Ru4NbTaTi2 (R-3m, #166) by r²SCAN+rVV10 -> density of states within about 0.4 eV of the Fermi level 1.032 states/eV per atom
NbTiSi4 (F222, #22) by AM05 -> density of states within about 0.4 eV of the Fermi level 0.271 states/eV per atom
scheelite-type ReAgO4 (0 0 1), 11.3 Å thin film by SCAN (remark: doubtful: it includes the strain energy of another functional's geometry) -> surface energy 0.3 J/m²
TaScO4 (P21, #4) by PBEsol -> mean distance from Sc to its 7 nearest neighbours 2.157 Å
AuCuTe (0 1 0) (Cmcm, #63), 17.7 Å thin film by LDA (remark: doubtful: it includes the strain energy of another functional's geometry) -> surface energy 0.5 J/m²
ThCr2Si2-type Co2LaP2 (1 0 1), 3.5 Å thin film by PBEsol -> mean distance to the nearest neighbour 2.288 Å, distance between the film's outermost nuclei 2.345 Å, shortest distance between two atoms 2.125 Å
TiSSe (P3m1, #156), two-dimensional structure, 1L nanosheet by revPBE (remark: doubtful: it includes the strain energy of another functional's geometry) -> formation energy -1.2 eV per atom
Ti2LaKO6 (Pmm2, #25), H at the O position (site 4 of 4), 1 out of 24 by PBEsol -> computed widest gap near the Fermi level 2.014 eV, computed gap between filled and empty levels 0.000 eV
B2 HfCo (Pm-3m), (110) surface, 8.9 Å film by PBE -> work function 3.9 eV
VMoSeTe3 (P3m1, #156), Br at the Te position (site 1 of 3), 1 out of 12 by r²SCAN+D3(BJ) -> spin polarisation near the Fermi level 35.07 %, net spin moment of the cell 4.971 μB, largest spin moment on one atom 1.378 μB
AlCoAg (1 1 0) (I4mm, #107), 8.2 Å thin film by PBEsol -> density of states within about 0.2 eV of the Fermi level 0.820 states/eV per atom
PdTeSe (11-20) (P3m1, #156), 9.8 Å thin film by PBEsol -> surface energy 0.8 J/m²
Cd2CaP2 (11-20) (P-3m1, #164), 6.4 Å thin film by PBEsol -> computed band gap 0.4 eV; vs experiment: bulk Cd2CaP2 (P-3m1): band gap 1.58 eV (powder, photoluminescence)
Co3Cu (Pm-3m), (111) surface, 4.1 Å film by PW91 -> density of states within about 0.2 eV of the Fermi level 0.887 states/eV per atom, largest spin moment on one atom 1.841 μB
beta-InSe, Cl at the Se position, 1 out of 16 by r²SCAN+D4 (remark: doubtful: it includes the strain energy of another functional's geometry) -> substitution energy 0.5 eV
4H-SiC (P63mc), N substituting for C (site 2 of 2), 1 in 16 by HSE06 -> computed widest gap near the Fermi level 2.186 eV, computed gap between filled and empty levels 0.000 eV; vs experiment: undoped SiC (4H polytype, P63mc): band gap 3.26 eV
SnVS3Se (P21/m, #11) by revPBE -> density of states within about 0.4 eV of the Fermi level 0.562 states/eV per atom, spin polarisation near the Fermi level 50.64 %, largest spin moment on one atom 0.940 μB
AlInAs2 (10-10) (P-3m1, #164), 10.0 Å thin film by PBEsol -> surface energy 0.7 J/m²
Al2Li3Pd3 (Pmm2, #25), neutral Al vacancy (site 1 of 2), 32-atom host supercell, chemical potentials taken from the elemental phases by r2SCAN (remark: doubtful: it includes the strain energy of another functional's geometry) -> formation energy 1.3 eV
Sn4Ni3 (0 0 1) (C2/m, #12), 10.0 Å thin film by PET-OMat-S (machine-learned potential) -> surface energy 0.8 J/m²
2H-WTe2 by LDA -> computed band gap 0.8 eV; vs experiment: WTe2 (1T', 6-layer polytype): band gap 0.06 eV (quantum spin Hall monolayer on bilayer graphene/6H-SiC, scanning tunneling spectroscopy)
TiAg2K2Te4 (P42/mcm, #132) by PBEsol (remark: doubtful) -> hole mass (harmonic mean over directions) 0.709 m_e
PtSn2SSe5 (Cm, #8) by r²SCAN+rVV10 -> computed widest gap near the Fermi level 1.149 eV, computed gap between filled and empty levels 1.149 eV
NbTaAsP (0 1 0) (Imm2, #44), 6.8 Å thin film by r²SCAN+rVV10 -> density of states within about 0.2 eV of the Fermi level 0.465 states/eV per atom
Si2SnGe (P31m, #157) by PBEsol -> shear modulus (Hill average) 45.13 GPa, Young's modulus (Hill average) 111.6 GPa, elastic constant C11 139.2 GPa, elastic constant C12 41.22 GPa, elastic constant C13 28.98 GPa, elastic constant C33 158.7 GPa
SiO2 (Fddd, #70), neutral Si vacancy, periodic cell with 36 atoms by PBE+D3(BJ) -> net spin moment of the cell 4 μB, largest spin moment on one atom 0.954 μB
Mo (0 0 1) (Im-3m, #229), 6.3 Å thin film by LDA -> work function 4.3 eV; vs experiment: work function 4.5 eV (single crystal, (001) face, thermionic emission)
BiIn2 (11-20) (P63/mmc, #194), 10.8 Å thin film by PW91 -> surface energy 0.3 J/m²
Sn2Ge3 (Cm) by LDA -> bulk modulus 58 GPa
ZrRuNiSi2 (I-4m2) by PBEsol -> density of states within about 0.4 eV of the Fermi level 0.508 states/eV per atom
NiCoSi2 (P21, #4) by SevenNet-0 (machine-learned potential) -> volume 11 Å³ per atom
Cd10Hg2SeSTe10 (P1) by PBEsol (remark: doubtful: the gap is so narrow that the bands may be inverted) -> hole mass (harmonic mean over directions) 0.085 m_e